Compound & Space group & System & measured & Theory & Calculated band-gap energy [eV] \\
\hline
Al$_4$Ga$_2$P$_5$As & P3m1, no. 156 & (0001) biaxial strain, ε = -4.5% & - & DFT (PBEsol) & 0.47 \\
zirconium digermanide & P4/nmm, no. 129 & - & ZrGe2 (oC12 (ZrSi2), Cmcm): band gap 0 eV (a metal, no gap) & hybrid DFT (HSE06) & 0.00 \\
Al$_2$Ga$_3$In$_2$P$_7$ & R3m, no. 160 & ε_[1$\bar{1}$00] = +1.5%, uniaxial & - & DFT (PBEsol) & 0.95 \\
MoO3-II & P21/m & +1.5% shear strain between [100] and [010] & unstrained MoO3 (orthorhombic alpha-MoO3, Pnma): band gap 3.2 eV & hybrid DFT (HSE06) & 3.19 \\
Ti$_3$Ta$_5$ & Im$\bar{3}$m, no. 229 & fixed Ta$_5$W$_3$ cell & - & hybrid DFT (HSE06) & 0.00 \\
Al$_6$Zn$_2$Fe & P$\bar{6}$2m, no. 189 & under biaxial strain of +1% in the (0001) plane, other dimensions fixed & - & rMS-RPBEl & 0.00 \\
Al$_4$Pd$_2$CaSrSi$_2$ & C2, no. 5 & (100) biaxial strain, ε = +2.4% & - & HSE03+SOC & 0.00 \\
BiScBa$_2$N$_6$ & P4/mmm, no. 123 & uniaxially strained by +2.4% along [110], zero transverse strain & - & HISS & 0.00 \\